First-principles data

* BN (F-43m), (110) slab, film thickness 11.5 Å: GLLB-SC computed minimum direct band gap 5.408 eV; vs measured: BN (hexagonal (layered), P63/mmc): smallest direct gap = 6.42 eV (film, 300 K, photocurrent excitation spectroscopy)
* beta-CuCl: HSE06 computed minimum direct band gap 2.474 eV; vs measured: CuCl (F-43m): band gap = 3.4 eV (0 K)
* Si (Ia-3), (001) slab, H-capped slab of thickness 6.7 Å: PBE computed minimum direct band gap 1.140 eV; vs measured: bulk Si (BC8, Ia-3): band gap = 0.03 eV (direct)
* Zn3STe2 (Cm), (010) slab, film thickness 12.6 Å: PBE computed minimum direct band gap 1.434 eV